First-principles data

| Formula | Symmetry | Functional | Remark | Result | lab value |
|---|---|---|---|---|---|
| orthorhombic yttrium metaborate (YB3O6) | Ibam, orthorhombic | DFT-PBE | - | volume 10 Å³/atom | - |
| tetragonal GaIrNpPtSi | P4/nmm, tetragonal | DFT (r2SCAN) | - | net magnetic moment 0.0 μB/atom | - |
| cubic barium disilicide (BaSi2) | P4332, cubic | DFT-PBE | - | density 4.18 g/cm³; energy above competing phases 7 meV/atom; cohesive energy 4.04 eV/atom; states at Fermi level 0.054 per eV per atom | BaSi2 (orthorhombic BaSi2 type, Pnma): density 3.68 g/cm³ |
| rhombohedral K2Ni2O9Se3 | R3m, rhombohedral | r²SCAN+U | - | formation energy -1.3 eV/atom | - |
| La2Ga2I | P63/mmc | DFT-PBE | - | volume 29 Å³/atom | - |
| CsGdSe2 | R-3m | DFT-PBE | - | density 5.51 g/cm³; energy above competing phases -77 meV/atom; cohesive energy 4.15 eV/atom | - |
| orthorhombic FFe4O9PSi | Pmn21, orthorhombic | r²SCAN+U | - | spin polarisation of a current along its best direction 0.0 %; largest altermagnetic splitting 0.00 eV; mean altermagnetic splitting 0.000 eV; lead of the best altermagnetic order over the best other -4.9 meV per magnetic atom | - |
| KH2PO4 | Fdd2 | DFT-PBE | - | density 2.19 g/cm³; energy above competing phases -18 meV/atom; cohesive energy 4.51 eV/atom | KH2PO4 (I-42d): density 2.338 g/cm³ (298 K) |
| rhombohedral AsK2Li3Te | R-3m, rhombohedral | hybrid DFT (HSE06) | - | calculated least direct gap 0.54 eV | - |
| monoclinic NaO6ScSi2 | C2/c, monoclinic | DFT (r2SCAN) | - | shear modulus 64 GPa; Young's modulus 162 GPa | - |
| Ta2W2Re3Ni2 | I4/mmm | DFT (r2SCAN) | - | shear modulus 138 GPa; Young's modulus 360 GPa | - |
| monoclinic Ca2N5PW | Cc, monoclinic | G0W0 with the Bethe-Salpeter equation (from r²SCAN) | estimated for the indirect exciton, with the direct one at 3.34 eV | calculated optical gap by G0W0 and the Bethe-Salpeter equation 3.20 eV | - |
| monoclinic Li3MoNi2O6 | C2/m, monoclinic | r²SCAN+U | - | net magnetic moment 0.0 μB/atom | - |
| orthorhombic chromium(II) orthosilicate (Cr2SiO4) | Fddd, orthorhombic | PBE+U | - | net magnetic moment 0.0 μB/atom | - |
| tetragonal I4Li2Mn | I-42m, tetragonal | r²SCAN+rVV10 | - | largest atomic moment 4.44 μB; magnetisation 0.00 T; lead of parallel spins over the best other order -1 meV per magnetic atom | - |
| orthorhombic Cs2HfS3 | Cmcm, orthorhombic | DFT (r2SCAN) | - | volume 34 Å³/atom | - |
| Na2CoH5 | P4/mmm | hybrid DFT (HSE06) | - | calculated least direct gap 2.80 eV | - |
| hexagonal AlMnPt | P63/mmc, hexagonal | DFT (r2SCAN) | - | net magnetic moment 1.3 μB/atom | - |
| β-bismuth monoiodide | - | r²SCAN with spin-orbit coupling | - | band gap with spin-orbit coupling in r2SCAN 0.00 eV | band gap 0.12 eV (at 316 K, by angle-resolved photoemission, on a single crystal) |
| orthorhombic Co2Cr3O12 | C222, orthorhombic | r²SCAN+U | - | net magnetic moment 0.0 μB/atom | - |
| Li4HgAs2 | Pmma | DFT (r2SCAN) | - | formation energy -0.6 eV/atom | - |
| alpha-quartz-type beryllium fluoride | - | DFT (r2SCAN) | - | bulk modulus 24 GPa | BeF2 (amorphous): bulk modulus 19 GPa (adiabatic) |
| Mn4SnTe2 | I4/mmm | r²SCAN+rVV10 | - | volume 26 Å³/atom | - |
| hexagonal BaLa2O4 | P63/mmc, hexagonal | DFT (r2SCAN) | - | density 6.38 g/cm³; energy above competing phases 27 meV/atom; cohesive energy 6.44 eV/atom | - |
| rhombohedral F6Li2MnV | R3, rhombohedral | r²SCAN+U | - | net magnetic moment 0.2 μB/atom | - |
| triclinic Al2Dy2Ga5Ge5 | P1, triclinic | DFT-PBEsol | 4f moments left out | net magnetic moment 0.0 μB/atom | - |
| LiGa(CO3)2 | R-3 | DFT (r2SCAN) | - | shear modulus 55 GPa; Young's modulus 137 GPa | - |
| CsNbN2 | Fd-3m | DFT (r2SCAN) | - | shear modulus 34 GPa; Young's modulus 91 GPa | - |
| orthorhombic MnN2Ta | Cmcm, orthorhombic | DFT (r2SCAN) | - | formation energy -0.9 eV/atom | - |
| tetragonal AgAsBa4Te2 | I4/mmm, tetragonal | DFT (r2SCAN) | - | formation energy -1.4 eV/atom | - |
| orthorhombic CdK2O2 | Pbcn, orthorhombic | hybrid DFT (HSE06) | - | calculated least direct gap 2.84 eV | - |
| triclinic Ag2F6Na | P1, triclinic | hybrid DFT (HSE06) | - | net magnetic moment 0.1 μB/atom | - |